SevenNet-0 (machine-learned potential) gives Co₂B (No. 12) (remark: without LO-TO splitting) a top zone-centre optical mode of 701 cm-1.
DFT (PBEsol) gives SrSnO₂ (No. 59) (remark: without LO-TO splitting) a top zone-centre optical mode of 667 cm-1.
r2SCAN meta-GGA gives L10 NiFe (+3.6% shear strain between [001] and [100]) (remark: without LO-TO splitting) a top zone-centre optical mode of 311 cm-1.
DFT (PBEsol) gives Al2S3 (C2/m) (remark: without LO-TO splitting) a top zone-centre optical mode of 474 cm-1.
MACE-MPA-0 (machine-learned potential) gives Ti₆Al₃C₂N (No. 8) (+1.2% biaxial strain in the (010) plane) (remark: without LO-TO splitting) a top zone-centre optical mode of 632 cm-1.
PET-OMAD-S (machine-learned potential) gives K2ZnSe2 (Ibam) (remark: without LO-TO splitting) a top zone-centre optical mode of 223 cm-1.
r2SCAN meta-GGA gives SrMgCu2Zn2 (P-3m1) (remark: without LO-TO splitting) a top zone-centre optical mode of 258 cm-1.
DFT (PBEsol) predicts that Rb₂LiBi (No. 63) (+2% biaxial strain in the (001) plane, other dimensions held) (remark: without LO-TO splitting) has a top zone-centre optical mode of 392 cm-1.
MACE-MPA-0 (machine-learned potential) gives MgBeZnSe3 (P3m1) (remark: without LO-TO splitting) a top zone-centre optical mode of 517 cm-1.
As measured, ZnS (F-43m) has a highest zone-centre phonon of 276.9 cm⁻¹ (inelastic neutron scattering at room temperature). PET-OMat-S+D3(BJ) (machine-learned potential) predicts that 2H-ZnS (remark: without LO-TO splitting) has a top zone-centre optical mode of 337 cm-1.
DFT (PBEsol) predicts that Ba₃Mg₂Cu₂P₄ (No. 164) (remark: without LO-TO splitting) has a top zone-centre optical mode of 325 cm-1.
DFT (PBEsol) predicts that CoPtF₆ (No. 148) (remark: without LO-TO splitting) has a top zone-centre optical mode of 545 cm-1.